Calculated properties

1. In$_3$Se$_2$S (space group P3m1, No. 156), at 3 GPa: HSE06+D3 volume 26.3 Å^3/atom
2. bixbyite In2O3 (space group Ia-3), -0.75% biaxial strain in the (111) plane: SevenNet-l3i5 (machine-learned potential) volume 13.6 Å^3/atom [expt.: unstrained In2O3 (Ia-3): volume 12.94 Å³/atom (diffraction)]
3. B$_5$N$_4$As (space group Imm2, No. 44): GGA-PBEsol volume 7.1 Å^3/atom
4. BF$_2$ (space group Fm-3m, No. 225): rev-vdW-DF2 volume 9.2 Å^3/atom [expt.: BF2 (P21/c): volume 14.07 Å³/atom (diffraction)]
5. AlMo$_3$Nb$_3$Hf (space group R3, No. 146): r²SCAN volume 17.1 Å^3/atom
6. TiSc$_2$Mg$_2$ (space group I4/mmm, No. 139): r²SCAN volume 22.1 Å^3/atom
7. Os$_2$B$_3$ (space group P6$_3$/mmc, No. 194): r²SCAN volume 9.6 Å^3/atom
8. chalcopyrite copper aluminium disulphide (space group I-42d, No. 122), +1% biaxial strain in the (110) plane: MACE-MPA-0 (machine-learned potential) volume 19.0 Å^3/atom [expt.: unstrained CuAlS2 (I-42d): volume 18.57 Å³/atom (diffraction)]
9. AgLi$_2$AsSeS$_3$ (space group Cm, No. 8), +2.4% biaxial strain in the (100) plane: MACE-MPA-0 (machine-learned potential) volume 23.2 Å^3/atom
10. Ni$_3$Pd$_2$PtCo$_4$ (space group P4mm, No. 99), at 15 GPa: PET-OMat-S (machine-learned potential) volume 11.4 Å^3/atom
11. CsNO2 (space group P3121): revM06 volume 19.6 Å^3/atom
12. Pb$_2$Zn$_2$Ba$_3$Si$_2$ (space group Cm, No. 8): MACE-MPA-0 (machine-learned potential) volume 31.1 Å^3/atom